DFT results

La2(CN2)3 (space group C2/c) / the study of doping limits (r2SCAN+rVV10, against HSE06's band edges) / p-type doping limit above the VBM 2.24 eV
vysotskite (PdS) / HSEsol / volume 16.7 Å3/atom [experiment: volume 17.08 Å³/atom (diffraction)]
TaMn<sub>2</sub>Al<sub>5</sub> (space group I4/mmm) / DFT (r2SCAN) / E<sub>form</sub> -0.31 eV per atom
Ag<sub>2</sub>Ga<sub>2</sub>Te<sub>3</sub>S (space group C2), arsenic atom occupying a tellurium lattice site / the study of a defect (r2SCAN+rVV10, against HSE06's band edges) / ΔE<sub>f</sub> of the defect at midgap under optimal growth conditions for its formation 0.62 eV / formation energy of the defect on its preferred site (Fermi level at midgap, most favourable chemical potentials) 0.53 eV
tarbuttite (Zn<sub>2</sub>(PO<sub>4</sub>)(OH)) / r2SCAN+rVV10 / bulk modulus K 82 GPa
α-LaB<sub>3</sub>O<sub>6</sub> / the study of doping limits (r2SCAN, against HSE06's band edges) / p-type doping limit above the VBM 1.28 eV / n-type doping limit (E<sub>CBM</sub> − E<sub>F</sub>) 2.35 eV
La<sub>16</sub>C (space group P3m1) / r2SCAN+rVV10 / volume 35.7 Å3/atom
SnGe<sub>2</sub>Si (space group I-42d), arsenic interstitial defect / the study of a defect (r2SCAN, against HSE06's band edges) / ΔE<sub>f</sub> of the defect at midgap under optimal growth conditions for its formation 3.28 eV / formation energy of the interstitial with the Fermi level at midgap, referenced to the pure element 3.03 eV
BeCN<sub>2</sub> (space group I-4m2), phosphorus interstitial defect / r2SCAN, against HSE06's band edges / donor level below the CBM 2.72 eV / defect acceptor level above the valence band edge 2.29 eV / deepest defect transition level, from the nearer of the VBM and CBM 2.29 eV
MnPt<sub>4</sub>Cu<sub>3</sub> (1 1 6) (space group I4/mmm) / DFT (r2SCAN) / surface energy γ 1.83 J m-2
Cu<sub>3</sub>V<sub>4</sub>O<sub>12</sub> (space group Im-3) / DFT (r2SCAN) / E<sub>form</sub> -1.96 eV per atom
Ta<sub>2</sub>ReSeS<sub>5</sub> (space group Cm) / DFT (r2SCAN) / magnetization M 0.00 μ_B/atom
ScHf<sub>3</sub>N<sub>4</sub> (space group Pm-3m), selenium interstitial defect / DFT (r2SCAN) (remark: with one N atom pushed out of its site) / volume change on inserting one Se atom 28.9 Å³
Zr2CBi2 (space group R-3m), (0001) surface / RPA, on RPBE's structures / CO adsorption energy (RPA) -0.05 eV
Ti<sub>5</sub>TaC<sub>5</sub> (space group C2/m) / DFT (r2SCAN) / calculated band gap 0.00 eV
Na<sub>15</sub>TlPt<sub>8</sub>H<sub>16</sub>F<sub>64</sub> (space group C2) / hybrid DFT (HSE06) / calculated band gap 3.61 eV
Ta<sub>5</sub>NbC<sub>6</sub> (space group C2/m) / DFT (r2SCAN) / calculated band gap 0.00 eV
Co<sub>2</sub>P<sub>2</sub>O<sub>7</sub> (space group P2<sub>1</sub>/c) / hybrid DFT (HSE06) / maximum atomic magnetic moment μ<sub>max</sub> 2.62 μB / spontaneous magnetization 0.00 T / magnetic energy difference ΔE = E<sub>other</sub> − E<sub>FM</sub> (lowest-energy other order) -3 meV per magnetic atom
Y<sub>7</sub>Pd<sub>8</sub>AuBi<sub>8</sub> (2 1 0) (space group F-43m) / DFT (r2SCAN) (remark: perhaps lowered by a distortion) / surface energy γ 1.01 J m-2
Ba<sub>3</sub>Sr<sub>4</sub>O<sub>7</sub> (1 0 7) (space group Immm) / DFT (r2SCAN) / surface energy γ 0.47 J m-2
η-Hf<sub>3</sub>N<sub>2</sub>, Ti at infinite dilution / DFT (r2SCAN) / enthalpy of solution of Ti -0.25 eV / titanium solution energy E<sub>sol</sub> at saturation 0.29 eV / misfit volume of Ti -4.0 Å³
CsBiTe<sub>2</sub> (space group R-3m) / DFT (r2SCAN) / magnetization M 0.00 μ_B/atom
Ti<sub>5</sub>Si<sub>3</sub> (space group I4/mcm) / DFT (PBEsol) / calculated band gap 0.00 eV [experiment: Ti5Si3 (P63/mcm): band gap 0 eV (metallic, no gap)]
ZrMnGe (space group Pnma) / DFT (r2SCAN) / modulus of rigidity 85 GPa / Young's modulus 207 GPa
Sr<sub>2</sub>GdOsO<sub>6</sub> (space group C2/m) / DFT (r2SCAN) / E<sub>form</sub> -2.70 eV per atom
AuBi<sub>2</sub> (2 1 0) (space group Pa-3) / DFT (r2SCAN) / surface energy γ 0.49 J m-2
Ge<sub>3</sub>Te<sub>2</sub>Se (space group P-3m1) / r2SCAN+rVV10 / E<sub>form</sub> -0.06 eV per atom
Sr2P2O7 (space group P-1) / hybrid DFT (HSE06) / calculated band gap 7.02 eV
Fe<sub>5</sub>Ga<sub>3</sub>Ge<sub>2</sub> (0 1 0) (space group Cmcm) / DFT (r2SCAN) / surface energy γ 1.45 J m-2
Sn2O3 (space group R-3), (0001) surface / HSE06, as a correction to r2SCAN+rVV10 / ionization energy I from DFT-HSE06 5.54 eV / HSE06 electron affinity 2.34 eV
chalcopyrite BeSnAs<sub>2</sub> / DFT (r2SCAN) / energy separation between the CBM and the opposite-spin conduction band edge 0.00 eV / energy of the next band above the CBM at the same k-point, relative to the CBM 0.60 eV / minimum splitting between the top two valence bands near the VBM 0.00 eV / hole effective mass in the lightest direction 0.30 m_0 / largest principal effective mass of holes 0.36 m_0 / abs(E<sub>v</sub>↑ − E<sub>v</sub>↓) 0.00 eV
RuIr<sub>5</sub> (1 3 1) (space group Cmmm) / the study of adsorption in BEEF-vdW (on RPBE's structures) / BEEF-vdW ensemble uncertainty in the H adsorption energy 0.09 eV / BEEF-vdW ensemble uncertainty in the S adsorption energy 0.22 eV / BEEF-vdW ensemble uncertainty in the adsorption energy difference between H and S 0.16 eV